DFT results

PW91 gives In2AlN3 (Immm, No. 71) a volume of 11.6 Å³/atom.
r2SCAN+D3(BJ)-ATM gives skutterudite LaRu4P12 (+0.5% uniaxial strain along [001]) a calculated band gap of 0.00 eV. Experiment gives unstrained LaRu4P12 (filled skutterudite, Im-3) a band gap of 0 eV (a metal, no gap).
HSE06@PBE predicts that Ba2YTaO6 (Fm-3m) (+2% uniaxial strain along [110]) has a calculated smallest direct gap of 5.039 eV. Experiment gives unstrained Ba2YTaO6 (Fm-3m) a band gap of 4.6 eV (powder, diffuse reflectance).
PET-OMat-S (machine-learned potential) predicts that Hf2RuNiSi2 (R-3m, No. 166) (at 6 GPa) has a volume of 16.7 Å³/atom.
PBEsol gives Co3Fe (C2/m, No. 12) a density of states within about 0.2 eV of the Fermi level of 0.949 states/eV per atom, a mean Fermi velocity of 3.003 10⁵ m/s, a spin polarisation near the Fermi level of -54.84 % and a largest spin moment on one atom of 2.440 μB.
PBEsol gives 4H-Ge (P63/mmc) (-3% biaxial strain in the (10-10) plane) (remark: doubtful: the k-mesh, or the interpolation on it, may be too coarse) a lowest optical phonon at the zone centre (negative if imaginary) of 41.09 cm⁻¹.
PBEsol predicts that LaGaAs (I-4m2, No. 119) (-3% biaxial strain in the (100) plane) has a lattice constant c of 15.75 Å, a density of 6.980 g/cm³, a mean distance to the nearest neighbour of 2.688 Å, a shortest distance from As to its first shell of neighbours of 2.432 Å, a longest distance from As to its first shell of neighbours of 2.454 Å and a strain normal to the (100) plane of 4.095 %.
r2SCAN+D3(BJ) gives rock-salt BaSe (Fm-3m) (+0.75% biaxial strain in the (001) plane) a volume of 36.8 Å³/atom. Experimentally, unstrained BaSe (Fm-3m) has a volume of 35.94 Å³/atom (diffraction).
RPBE+U gives CdBeSSe (P3m1, No. 156) a volume of 22.2 Å³/atom.
PBE gives cubic CaTiO3 a hole mass (harmonic mean over directions) of 1.161 m_e.
LDA gives CsRbPtCl3Br3 (R3m, No. 160) a volume of 27.6 Å³/atom.
PET-MAD-S 1.6 (machine-learned potential) predicts that TiSn3S8 (R-3m, No. 166) has a formation energy of -0.75 eV/atom.
r2SCAN gives fcc Ti a bulk modulus of 112 GPa. In the lab, Ti (P63/mmc) shows a bulk modulus of 107.7 GPa (293 K).
r2SCAN gives MoCo3 (P-6m2, No. 187) (on the lattice of MoRu3) a net magnetic moment of 1.33 μB/atom.
SevenNet-l3i5 (machine-learned potential) gives Ag2CdIn (Pmm2, No. 25) (remark: without LO-TO splitting) a highest zone-center phonon frequency of 130 cm-1.
PBEsol predicts that HfZrGe2O8 (I-4m2, No. 119) (-4.5% biaxial strain in the (001) plane) has a static dielectric constant of 15.5.
PBEsol gives NaNbS3 (R3c, No. 161) a lowest optical phonon at the zone centre (negative if imaginary) of 14.49 cm⁻¹.
HSE06@PBE gives BaSrMg4Bi4 (P-3m1, No. 164) a calculated band gap of 1.00 eV.
LAK predicts that Heusler LiAg2In (Fm-3m) has a density of states within about 0.2 eV of the Fermi level of 0.286 states/eV per atom and a mean Fermi velocity of 12.50 10⁵ m/s.
r2SCAN gives Cs2Se (P63/mmc, No. 194) (at 1 GPa) a calculated band gap of 2.62 eV.
r2SCAN gives NiSi (Pmmn, No. 59) (-1.5% uniaxial strain along [100]) a lowest optical phonon at the zone centre (negative if imaginary) of 180.7 cm⁻¹.
PBEsol gives Hf8C3N3 (Cm, No. 8) (Cm order with 50% unlike pairs) a density of states within about 0.4 eV of the Fermi level of 0.433 states/eV per atom and an energy relative to the C2/m order with 33% unlike pairs of -7.856 meV/atom.
r2SCAN+rVV10 predicts that CrCl3 (P3212, No. 153) has a net magnetic moment of 0.75 μB/atom. When CrCl3 (rhombohedral low-temperature phase, R-3) is measured, the saturation moment per atom is 0.75 μB (in a saturating field, 2 K, magnetization).
PBE gives BC2N (P2221, No. 17) (at 4 GPa) a lattice constant a of 3.589 Å, a lattice constant b of 3.638 Å, a lattice constant c of 3.595 Å, a density of 3.455 g/cm³, a mean distance to the nearest neighbour of 1.550 Å and a shortest distance from C to its first shell of neighbours of 1.536 Å.
PBEsol gives Li2AuGa (F-43m) a volume of 14.7 Å³/atom. Measurements on Li2AuGa (F-43m) find a volume of 14.81 Å³/atom (diffraction).
PBE+D3(BJ) gives CdZnS2 (P3m1) (-4.5% biaxial strain in the (0001) plane) a calculated band gap of 1.05 eV.
LDA predicts that PbZnS2 (P3m1) has a formation energy of -0.58 eV/atom.
PBEsol gives Ga3AlP4 (Amm2, No. 38) (at 3 GPa) a volume of 19.5 Å³/atom.
PBE gives Ta4VC5 (R-3m, No. 166) (-1% biaxial strain in the (0001) plane) a strain normal to the (0001) plane of 0.753 %.
HSE06@PBE gives InNbO2S2 (P21, No. 4) (-0.8% biaxial strain in the (001) plane) a calculated band gap of 2.79 eV.
PBEsol gives HfAs (Fm-3m) a density of states within about 0.2 eV of the Fermi level of 0.448 states/eV per atom and a mean Fermi velocity of 8.364 10⁵ m/s.
AM05 gives CoNiSnSi (P4mm, No. 99) (-1.5% biaxial strain in the (001) plane, other dimensions held) (remark: doubtful) a density of states within about 0.2 eV of the Fermi level of 0.534 states/eV per atom.